Simulation summary

Formula  Symmetry  observed  Method  Result
CaAs2O6  P6_3/mcm  -  Boltzmann equation in r2SCAN  off-diagonal fraction κOD/κL at 300 K (BTE, r2SCAN) 4.23 %; mean relative spectral width of the phonon modes at 300 K from Boltzmann transport theory at the r²SCAN level 0.85 %
In2SiO5  Pnnm  -  Boltzmann equation in r2SCAN  off-diagonal fraction κOD/κL at 300 K (BTE, r2SCAN) 4.40 %; ratio of κL in the most conductive direction to that in the least conductive at 300 K (Boltzmann transport, r²SCAN) 1.59; r2SCAN phonon thermal conductivity κph in the direction of poorest heat conduction at 300 K 4.60 W/(m·K); mean relative spectral width of the phonon modes at 300 K from Boltzmann transport theory at the r²SCAN level 1.62 %; BTE-calculated mean phonon thermal conductivity κph at 300 K using the r²SCAN functional 6.36 W/(m·K)
Ge3TeSe2  P3m1  -  Boltzmann equation in r2SCAN+rVV10  off-diagonal fraction κOD/κL at 300 K (BTE, r2SCAN) 10.14 %; κ_lat anisotropy (most conductive over least conductive direction) at T = 300 K in r2SCAN with a dispersion correction 2.1; smallest principal value of the lattice thermal conductivity tensor at 300 K from r²SCAN with van der Waals interactions 1.23 W/(m·K); mean fractional phonon linewidth ⟨Γ/ω⟩ at T = 300 K from vdW-corrected r²SCAN 3.0 %; BTE-calculated mean phonon thermal conductivity κph at 300 K using the r²SCAN functional 2.11 W/(m·K)
zinc platinum oxide Zn2PtO4  P2/c  -  Boltzmann equation in r2SCAN  off-diagonal fraction κOD/κL at 300 K (BTE, r2SCAN) 2.28 %; ratio of κL in the most conductive direction to that in the least conductive at 300 K (Boltzmann transport, r²SCAN) 1.54; r2SCAN BTE phonon thermal conductivity κph in the direction of poorest heat conduction at 300 K 13.70 W/(m·K); mean relative spectral width of the phonon modes at 300 K from Boltzmann transport theory at the r²SCAN level 1.44 %; average κL (r2SCAN, 300 K) 17.1 W/(m·K)
AlSiP  P3m1  -  Boltzmann equation in r2SCAN+rVV10  off-diagonal fraction κOD/κL at 300 K (BTE, r2SCAN) 0.42 %; ratio of κL in the most conductive direction to that in the least conductive at 300 K (Boltzmann transport, r²SCAN) 1.22; r2SCAN BTE phonon thermal conductivity κph in the direction of poorest heat conduction at 300 K 75.72 W/(m·K); mean relative spectral width of the phonon modes at 300 K from Boltzmann transport theory at the r²SCAN level 0.32 %; BTE-calculated mean phonon thermal conductivity κph at 300 K using the r²SCAN functional 86.75 W/(m·K); average lattice thermal conductivity at 300 K for a grain size of 20 nm (r2SCAN+rVV10) 12.2 W/(m·K)
Be3SeS2  Imm2  -  Boltzmann equation in r2SCAN  off-diagonal fraction κOD/κL at 300 K (BTE, r2SCAN) 0.15 %; ratio of κL in the most conductive direction to that in the least conductive at 300 K (Boltzmann transport, r²SCAN) 1.44; r2SCAN BTE phonon thermal conductivity κph in the direction of poorest heat conduction at 300 K 54.33 W/(m·K); mean relative spectral width of the phonon modes at 300 K from Boltzmann transport theory at the r²SCAN level 0.31 %; average κL (r2SCAN, 300 K) 62.4 W/(m·K)
NaTaO2  P63/mmc  -  Boltzmann equation in r2SCAN  off-diagonal fraction κOD/κL at 300 K (BTE, r2SCAN) 0.00 %; ratio of κL in the most conductive direction to that in the least conductive at 300 K (Boltzmann transport, r²SCAN) 11.63; r2SCAN BTE phonon thermal conductivity κph in the direction of poorest heat conduction at 300 K 5.60 W/(m·K); mean relative spectral width of the phonon modes at 300 K from Boltzmann transport theory at the r²SCAN level 0.90 %; average κL (r2SCAN, 300 K) 45.3 W/(m·K)
Ba2SrAu2Al2O5  P1  -  Boltzmann equation in r2SCAN  off-diagonal fraction κOD/κL at 300 K (BTE, r2SCAN) 30.00 %; ratio of κL in the most conductive direction to that in the least conductive at 300 K (Boltzmann transport, r²SCAN) 1.07; r2SCAN BTE phonon thermal conductivity κph in the direction of poorest heat conduction at 300 K 0.88 W/(m·K); average frequency-normalised phonon broadening at 300 K at the r2SCAN level 2.7 %; BTE-calculated mean phonon thermal conductivity κph at 300 K using the r²SCAN functional 0.91 W/(m·K)
Cu2CdP8  C2/c  -  Boltzmann equation in r2SCAN+rVV10  off-diagonal fraction κOD/κL at 300 K (BTE, r2SCAN) 30.55 %; mean relative spectral width of the phonon modes at 300 K from Boltzmann transport theory at the r²SCAN level 4.57 %
InAsS4  I-4  -  Boltzmann equation in r2SCAN+rVV10  off-diagonal fraction κOD/κL at 300 K (BTE, r2SCAN) 2.00 %; ratio of κL in the most conductive direction to that in the least conductive at 300 K (Boltzmann transport, r²SCAN) 1.54; r2SCAN BTE phonon thermal conductivity κph in the direction of poorest heat conduction at 300 K 2.19 W/(m·K); mean relative spectral width of the phonon modes at 300 K from Boltzmann transport theory at the r²SCAN level 1.20 %; average κ_lat (r2SCAN+vdW, 300 K) 2.6 W/(m·K)
Al2Si2O7  Fdd2  -  Boltzmann equation in r2SCAN  off-diagonal fraction κOD/κL at 300 K (BTE, r2SCAN) 3.24 %; ratio of κL in the most conductive direction to that in the least conductive at 300 K (Boltzmann transport, r²SCAN) 1.43; r2SCAN phonon thermal conductivity κph in the direction of poorest heat conduction at 300 K 18.2 W/(m·K); mean relative spectral width of the phonon modes at 300 K from Boltzmann transport theory at the r²SCAN level 0.82 %; BTE-calculated mean phonon thermal conductivity κph at 300 K using the r²SCAN functional 21.72 W/(m·K)
Gd2O3  Ia-3  -  Boltzmann equation in r2SCAN  off-diagonal fraction κOD/κL at 300 K (BTE, r2SCAN) 8.00 %; mean relative spectral width of the phonon modes at 300 K from Boltzmann transport theory at the r²SCAN level 1.50 %
CuFeSe2  I-42d  -  Boltzmann equation in r2SCAN  off-diagonal fraction κOD/κL at 300 K (BTE, r2SCAN) 1.00 %; average frequency-normalised phonon broadening at 300 K at the r2SCAN level 1.9 %
gallium(II) sulfide  R-3m  GaS (P63/mmc): thermal conductivity = 10 W/(m K) (single crystal, in the basal plane, 295 K, steady-state heat flow)  Boltzmann equation in r2SCAN+rVV10  off-diagonal fraction κOD/κL at 300 K (BTE, r2SCAN) 0.23 %; ratio of κL in the most conductive direction to that in the least conductive at 300 K (Boltzmann transport, r²SCAN) 12.25; r2SCAN BTE phonon thermal conductivity κph in the direction of poorest heat conduction at 300 K 2.70 W/(m·K); mean relative spectral width of the phonon modes at 300 K from Boltzmann transport theory at the r²SCAN level 0.53 %; average κ_lat (r2SCAN+vdW, 300 K) 22.9 W/(m·K)
copper gold tantalum telluride CuAu2TaTe4  P-42c  -  Boltzmann equation in r2SCAN  off-diagonal fraction κOD/κL at 300 K (BTE, r2SCAN) 2.43 %; ratio of κL in the most conductive direction to that in the least conductive at 300 K (Boltzmann transport, r²SCAN) 1.07; r2SCAN BTE phonon thermal conductivity κph in the direction of poorest heat conduction at 300 K 1.83 W/(m·K); mean relative spectral width of the phonon modes at 300 K from Boltzmann transport theory at the r²SCAN level 2.67 %; BTE-calculated mean phonon thermal conductivity κph at 300 K using the r²SCAN functional 1.92 W/(m·K)
MgCo2O4  Pnma  -  Boltzmann equation in r2SCAN  off-diagonal fraction κOD/κL at 300 K (BTE, r2SCAN) 4.60 %; ratio of κL in the most conductive direction to that in the least conductive at 300 K (Boltzmann transport, r²SCAN) 3.99; r2SCAN BTE phonon thermal conductivity κph in the direction of poorest heat conduction at 300 K 6.50 W/(m·K); mean relative spectral width of the phonon modes at 300 K from Boltzmann transport theory at the r²SCAN level 1.18 %; BTE-calculated mean phonon thermal conductivity κph at 300 K using the r²SCAN functional 14.00 W/(m·K)
ordered CdSe0.5S0.5  Pmc2_1  -  Boltzmann equation in r2SCAN  off-diagonal fraction κOD/κL at 300 K (BTE, r2SCAN) 1.00 %; ratio of κL in the most conductive direction to that in the least conductive at 300 K (Boltzmann transport, r²SCAN) 1.16; r2SCAN BTE phonon thermal conductivity κph in the direction of poorest heat conduction at 300 K 6.91 W/(m·K); mean relative spectral width of the phonon modes at 300 K from Boltzmann transport theory at the r²SCAN level 2.20 %; BTE-calculated mean phonon thermal conductivity κph at 300 K using the r²SCAN functional 7.51 W/(m·K); isotropically averaged lattice contribution to the thermal conductivity for a crystallite size of 50 nm at 300 K (DFT, r2SCAN) 2.3 W/(m·K)
ZnGa2SnP4  Pc  -  Boltzmann equation in r2SCAN+rVV10  off-diagonal fraction κOD/κL at 300 K (BTE, r2SCAN) 0.23 %; ratio of κL in the most conductive direction to that in the least conductive at 300 K (Boltzmann transport, r²SCAN) 1.11; r2SCAN BTE phonon thermal conductivity κph in the direction of poorest heat conduction at 300 K 46.08 W/(m·K); mean relative spectral width of the phonon modes at 300 K from Boltzmann transport theory at the r²SCAN level 0.42 %; average κ_lat (r2SCAN+vdW, 300 K) 47.9 W/(m·K)
BiScTe3  R3m  -  Boltzmann equation in r2SCAN+rVV10  off-diagonal fraction κOD/κL at 300 K (BTE, r2SCAN) 2.16 %; r2SCAN BTE phonon thermal conductivity κph in the direction of poorest heat conduction at 300 K 0.98 W/(m·K); mean relative spectral width of the phonon modes at 300 K from Boltzmann transport theory at the r²SCAN level 1.79 %; average κ_lat (r2SCAN+vdW, 300 K) 2.3 W/(m·K)
Mo2SiSe2S4  P3m1  -  Boltzmann equation in r2SCAN+rVV10  off-diagonal fraction κOD/κL at 300 K (BTE, r2SCAN) 0.00 %; ratio of κL in the most conductive direction to that in the least conductive at 300 K (Boltzmann transport, r²SCAN) 59.55; r2SCAN BTE phonon thermal conductivity κph in the direction of poorest heat conduction at 300 K 0.96 W/(m·K); mean relative spectral width of the phonon modes at 300 K from Boltzmann transport theory at the r²SCAN level 0.50 %; mean lattice contribution to the thermal conductivity at 300 K in r2SCAN (r2SCAN+vdW for layered and chain materials) 38.4 W/(m·K)
strontium niobium oxide SrNb2O4  Pbcm  -  Boltzmann equation in r2SCAN  off-diagonal fraction κOD/κL at 300 K (BTE, r2SCAN) 1.51 %; ratio of κL in the most conductive direction to that in the least conductive at 300 K (Boltzmann transport, r²SCAN) 3.31; r2SCAN BTE phonon thermal conductivity κph in the direction of poorest heat conduction at 300 K 8.73 W/(m·K); mean relative spectral width of the phonon modes at 300 K from Boltzmann transport theory at the r²SCAN level 0.48 %; BTE-calculated mean phonon thermal conductivity κph at 300 K using the r²SCAN functional 20.99 W/(m·K); isotropically averaged lattice contribution to the thermal conductivity for a crystallite size of 50 nm at 300 K (DFT, r2SCAN) 11.1 W/(m·K)
sodium barium bromide NaBaBr3  Pnma  -  Boltzmann equation in r2SCAN  off-diagonal fraction κOD/κL at 300 K (BTE, r2SCAN) 44.00 %; mean relative spectral width of the phonon modes at 300 K from Boltzmann transport theory at the r²SCAN level 7.20 %
platinum(II) sulfide  P4_2/m  -  Boltzmann equation in r2SCAN  off-diagonal fraction κOD/κL at 300 K (BTE, r2SCAN) 0.30 %; ratio of κL in the most conductive direction to that in the least conductive at 300 K (Boltzmann transport, r²SCAN) 1.11; r2SCAN BTE phonon thermal conductivity κph in the direction of poorest heat conduction at 300 K 29.85 W/(m·K); average frequency-normalised phonon broadening at 300 K at the r2SCAN level 0.1 %; average κL (r2SCAN, 300 K) 32.06 W/(m·K)
ordered MgTe0.25Se0.75  R3m  -  Boltzmann equation in r2SCAN+rVV10  off-diagonal fraction κOD/κL at 300 K (BTE, r2SCAN) 1.03 %; ratio of κL in the most conductive direction to that in the least conductive at 300 K (Boltzmann transport, r²SCAN) 1.59; r2SCAN BTE phonon thermal conductivity κph in the direction of poorest heat conduction at 300 K 8.43 W/(m·K); mean relative spectral width of the phonon modes at 300 K from Boltzmann transport theory at the r²SCAN level 0.77 %; BTE-calculated mean phonon thermal conductivity κph at 300 K using the r²SCAN functional 11.71 W/(m·K); average lattice thermal conductivity at 300 K for a grain size of 20 nm (r2SCAN+rVV10) 3.1 W/(m·K)